At the DFT-LDA level, LiF (space group Fm-3m) shows a polycrystalline Poisson's ratio ν (Hill average) of 0.211, a longitudinal wave speed c_L in a polycrystal of 7.684 km s⁻¹, a polycrystalline shear wave velocity of 4.652 km s⁻¹ and a Debye temperature from elastic constants of 782.6 K. Measurements on LiF (Fm-3m) find a Poisson's ratio of 0.216 (isotropic average of measured elastic constants), a longitudinal speed of sound of 7.149 km/s (NaCl structure, polycrystal, derived from elastic constants and density, VRH average), a transverse speed of sound of 4.301 km/s (rock salt, 295 K, adiabatic, Hill average from single-crystal constants, ultrasonic pulse) and a Debye temperature of 740 K (calorimetric, specific heat).
At the PET-OMat-S (machine-learned potential) level, Ga2AlN3 (space group P3m1) shows a B_0 of 175 GPa.
According to PBE+D3(BJ), indium aluminum antimonide (InAlSb2) (space group #115) (+1% [100] uniaxial strain, lateral dimensions fixed) has a m_h* (harmonic average over directions) of 0.073 m_e, a strain-induced change in total energy of 0.876 meV atom⁻¹ and a uniaxial tensile stress (negative in compression) of 0.849 GPa.
At the GGA-PBE level, MgGeN2 (space group #156) (under biaxial strain of -0.5% in the (0001) plane) shows a computed E_g (direct) of 0.172 eV. As measured, MgGeN2 (Pna21) has a band gap of 4.28 eV (film, optical transmittance).
At the SevenNet-l3i5 (machine-learned potential) level, SiCO4 (space group #20) (at 10 gigapascals) shows a mean atomic volume of 9 A^3/atom.
At the r²SCAN level, HfSi3C4 (space group #156) (remark: doubtful) shows a m_e* of 0.83 m_e.
According to DFT-LDA, zirconium titanium nitride (Zr5TiN6) (space group #12) has an electronic density of states near the Fermi level (within about 0.4 eV) of 0.348 states/eV per atom.
At the SevenNet-l3i5 (machine-learned potential) level, SnCa2TeO6 (space group #12) shows a softest optical mode frequency at q = 0 (negative if unstable) of -25.25 cm-1.
At the GGA-PBEsol level, C11b WSi2 (uniaxial strain ε = -1% along [100]) shows a softest optical mode frequency at q = 0 (negative if unstable) of 266.3 cm-1.
At the GGA-PBE level, scandium strontium tantalum oxide (ScSr2TaO6) (space group #25) (uniaxial strain ε = +0.5% along [100]) shows a strain-induced change in total energy of 0.271 meV atom⁻¹ and a uniaxial tensile stress (negative in compression) of 1.419 GPa.
According to PET-OMAD-S+D3(BJ) (machine-learned potential), SnSi4C5 (space group #160) (under biaxial strain of +1.5% in the (0001) plane) has a strain-induced change in total energy of 7.603 meV atom⁻¹ and a mean in-plane stress σ_∥ (positive = tensile) of 7.051 GPa.
At the r²SCAN level, Ag2CrI6O18 (space group R-3) shows a maximum site-projected spin moment of 2.110 μ_B.
At the revTPSS level, intermetallic PdFe2Co (space group #187) shows an electronic density of states near the Fermi level (within about 0.2 eV) of 1.258 states/eV per atom, a Fermi velocity averaged over the Fermi surface of 2.309 10⁵ m/s, a spin polarization ratio near the Fermi energy of -75.53 % and a maximum site-projected spin moment of 2.788 μ_B.
According to GFN1-xTB (tight binding), epsilon-CoSi has a B_0 of 195 GPa. Measurements on it find a bulk modulus of 207 GPa.
At the revPBE+SOC level, dhcp Pd (space group P63/mmc) (+3% biaxial strain in the (0001) plane) shows an electronic density of states near the Fermi level (within about 0.2 eV) of 2.226 states/eV per atom.
According to SCAN, cubic TiPbO3 (space group #221) (Pmmm initial structure) has a B_0 of 206 GPa. In the lab, TiPbO3 (tetragonal perovskite, P4mm) shows a bulk modulus of 88 GPa (single crystal, Brillouin light scattering).
According to MACE-MPA-0 (machine-learned potential), cobalt platinum ruthenium silicide (CoPt2RuSi4) (space group #6) (at 6 gigapascals) has a mean atomic volume of 14 A^3/atom.
According to GGA-PBE, RhMn (space group Pm-3m) has a magnetic moment per atom of 2.0 μ_B/atom.
According to GGA-PBEsol, rock-salt SnSe (space group Fm-3m) has a G_Hill of 26.91 GPa, a Hill-averaged Young's modulus of 69.33 GPa, an elastic stiffness coefficient c11 of 144.1 GPa, an elastic stiffness coefficient c12 of 9.84 GPa, an elastic stiffness coefficient c44 of 12.99 GPa and a polycrystalline Poisson's ratio ν (Hill average) of 0.288. When SnSe (Pnma) is measured, the shear modulus is 9.7 GPa (ultrasonic pulse echo). When SnSe (α, Pnma) is measured, the Young's modulus is 39 GPa and the Poisson's ratio is 0.22.
At the DFT-LDA level, iron selenide (FeSe) (space group #129) (in the unit cell of FeS) shows an electronic density of states near the Fermi level (within about 0.2 eV) of 0.773 states/eV per atom and a Fermi velocity averaged over the Fermi surface of 2.644 10⁵ m/s.
At the PET-MAD-S 1.6 (machine-learned potential) level, Ga2PSb (space group #46) shows a mean atomic volume of 24 A^3/atom.
According to r²SCAN+D3(BJ), ReSSe (space group #160) (remark: doubtful) has a cell parameter a of 3.216 Å and a lattice parameter c of 18.88 Å.
At the GGA-PBEsol level, Sc4GeAlC2 (space group #187) (uniaxial strain ε = -3% along [0001]) shows an electronic density of states near the Fermi level (within about 0.2 eV) of 0.474 states/eV per atom.
According to GGA-PBEsol, InBPSb (space group #25) has a ρ_calc of 5.477 g/cm^3, a mean nearest-neighbour distance of 2.198 Å, a cell parameter a of 3.241 Å, a cell parameter along the b axis of 3.981 Å, a lattice parameter c of 6.541 Å and an average nearest-neighbor distance at the 4-coordinate B site of 2.147 Å.